Calculated properties

Formula; Space group; System; Method; Remark; Result; experiment
SiGe3S8; C2; -; DFT-PBE; -; CBM effective mass 0.64 m0; -
GeSSe; -; two-dimensional crystal; DFT-HSE06; doubtful: the step to a band edge, which was taken from another method's bands, may not hold here; E_vac − E_VBM 6.22 eV; -
Sr-Mn-Sn compound SrMnSn2; I4/mmm; -; DFT-r2SCAN; not the ground state; volume per atom 29.0 Å³ per atom; -
CSi11; C222; -; PET-OMat-S (machine-learned potential); -; volume per atom 14.4 Å³ per atom; -
vanadium tantalum niobium carbide (VTa2NbC4); Pmm2; -; DFT-r2SCAN; doubtful: the average over energy may be far from the value at the Fermi level itself, and can even change the other way; electronic density of states near the Fermi level (within about 0.2 eV) 0.402 states/eV per atom; -
orthorhombic silicon diselenide; -; -; rev-vdW-DF2; -; theoretical lowest direct band-gap energy E_dir 1.657 eV; -
Br2CuI2In; P2/m; -; PBE+D3(BJ); -; volume per atom 29.8 Å³ per atom; -
GeSiTi; F222; -1% isotropic strain within the (001) plane; DFT-PBE; -; volume per atom 15.0 Å³ per atom; -
AlB2GaN6Sc2; Cm; ε_[100] = -2%, uniaxial; PET-MAD-S 1.6 (machine-learned potential); -; "E_strained − E_unstrained 2.205 meV/atom; tension-positive uniaxial stress -3.294 GPa"; -
Al2AsGaP2; Cm; +1% isotropic strain within the (001) plane; DFT-PBE; -; "unit cell dimension a 20.66 Å; lattice parameter b 3.977 Å; unit-cell edge length c 6.445 Å; calculated density 3.267 g/cm³; mean NN distance 2.411 Å; shortest center-to-vertex distance in the Ga coordination polyhedron 2.396 Å"; -
niobium zirconium oxide (NbZr2O6); Immm; -; DFT-PBE; -; "unit cell dimension a 3.596 Å; lattice parameter b 5.063 Å; unit-cell edge length c 10.80 Å; calculated density 6.271 g/cm³; mean NN distance 2.185 Å; shortest center-to-vertex distance in the O coordination polyhedron 2.178 Å"; -
Fe-Co-Ni compound Fe4Co3Ni; Cmmm; -; DFT-PBE; doubtful: it includes the strain energy of another functional's geometry; ΔE_f -0.01 eV atom⁻¹; -
titanium vanadium niobium oxide (TiV2NbO8); Immm; -; DFT-PBEsol; -; ΔE_f -2.68 eV atom⁻¹; -
ilmenite lithium niobate; -; -; DFT (LDA); -; volume per atom 10.6 Å³ per atom; volume 11.26 Å³/atom (diffraction)
CuAu-I ordered InGaAs2; P-4m2; -; DFT (LDA); -; "unit cell dimension a 4.111 Å; unit-cell edge length c 5.851 Å; calculated density 5.615 g/cm³; mean NN distance 2.491 Å"; -
niobium rhenium sulfide (NbReS4); -; two-dimensional crystal, under an in-plane biaxial strain of +2.4%; DFT-r2SCAN; -; theoretical lowest direct band-gap energy E_dir 1.449 eV; -